Computed values

formula & symmetry & method & remark & result & expt. \\
\hline
antifluorite Mg2Sn & Fm-3m & SCAN & - & volume 25.3 Å³/atom & volume 25.80 Å³/atom (diffraction) \\
O'3-NaNiO2 & - & revPBE+D3 & - & isotropic shear modulus 71.1 GPa; isotropic Young's modulus 178 GPa; isotropic Poisson's ratio 0.250; elastic constant C11 182 GPa; elastic constant C12 83.5 GPa; elastic constant C13 59.8 GPa & - \\
FeOCl & Pmmn & BLYP & it relaxed far from the starting structure & volume 26.2 Å³/atom & volume 16.47 Å³/atom (diffraction) \\
rock-salt CsF & Fm-3m & r²SCAN-L & - & volume 27.0 Å³/atom & volume 27.11 Å³/atom (diffraction) \\